{"formula": "Ca2SnZnO4", "sg": "P2/m", "case": "at 16 GPa", "xc": "TPSS", "calculated VBM–CBM gap [eV]": 0.6}
{"formula": "CHN5O3", "sg": "Cc", "case": "-2.4% uniaxial strain along [001]", "xc": "DD-r2SCANH", "calculated minimum direct band gap [eV]": 7.081}
{"formula": "CaCu2Te2", "sg": "P-3m1", "xc": "HSE06", "calculated minimum direct band gap [eV]": 2.182, "orientationally averaged effective hole mass (harmonic average) [m_e]": 0.264}
{"formula": "CH4As2O", "sg": "P-421m", "case": "at 3 GPa", "xc": "HISS", "calculated VBM–CBM gap [eV]": 1.6}
{"formula": "Ti2Sn3S5Se5", "sg": "Cm", "case": "+4.5% biaxial strain in the (001) plane", "xc": "r2SCAN+D3(BJ)", "a-axis lattice constant [Å]": 33.17, "b [Å]": 3.808, "c [Å]": 5.800, "density [g/cm3]": 4.566, "mean nearest-neighbour (NN) spacing [Å]": 2.559, "minimum first-shell distance around Ti [Å]": 2.335}
{"formula": "Zr4Pt2NiPd", "sg": "Pm", "case": "+0.8% biaxial strain in the (001) plane", "xc": "r2SCAN+rVV10", "electronic DOS in a window of about ±0.2 eV centered on the Fermi energy [states/eV per atom]": 0.704}
{"formula": "Pt5Ni3", "sg": "R-3m", "xc": "SevenNet-0 (machine-learned potential)", "lowest zone-centre optic mode frequency (negative when imaginary) [1/cm]": 22.18}
{"formula": "C14H12N2S4", "sg": "P-1", "case": "at 2 GPa", "xc": "r2SCAN+D3(BJ)", "remark": "doubtful", "effective mass of electrons [m_e]": 2.17}
{"formula": "TiMo2Al2", "sg": "P4/mbm", "xc": "HSE06", "ΔE_f [eV atom⁻¹]": -0.3}
{"formula": "SrCaCu2As2", "sg": "P-3m1", "case": "-1.5% uniaxial strain along [0001]", "xc": "LDA", "electronic DOS in a window of about ±0.2 eV centered on the Fermi energy [states/eV per atom]": 0.106}
{"formula": "tungsten disulfide (WS2)", "sg": "P-6m2", "case": "at 4.5 GPa", "xc": "LDA+SOC", "mean atomic volume [Å³/atom]": 18, "lab value": "WS2 (R3m) at ambient pressure: volume 17.74 Å³/atom (diffraction)"}
{"formula": "CoRh3P4S4", "sg": "R3", "xc": "PET-OMat-S (machine-learned potential)", "C44 [GPa]": 124.8, "ν (Hill average)": 0.220, "longitudinal acoustic velocity (polycrystalline average) [km s⁻¹]": 7.152, "polycrystalline transverse sound velocity [km s⁻¹]": 4.284, "Debye temperature from elastic wave velocities [K]": 575.4}
{"formula": "BaScCuSe3", "sg": "Cmcm", "case": "+3% uniaxial strain along [100]", "xc": "PBEsol", "mean atomic volume [Å³/atom]": 24}
{"formula": "uranium trioxide (UO3)", "sg": "P6/mmm", "xc": "rVV10", "imaginary part of the refractive index at 193 nm": 1.103}
{"formula": "ZnAlAsSe", "sg": "R3m", "xc": "r2SCAN", "orientationally averaged effective hole mass (harmonic average) [m_e]": 0.283, "Voigt–Reuss–Hill shear modulus [GPa]": 37.53, "Young's modulus (Voigt–Reuss–Hill average) [GPa]": 95.50, "C11 [GPa]": 127.5, "C12 [GPa]": 44.70}
{"formula": "PbGe3Te4", "sg": "Pm", "xc": "G0W0+BSE", "remark": "doubtful: the cells may differ in a second way, such as a distortion that only some of them made, so their differences needn't come from the stated change", "median optical transition energy [eV]": 2.043}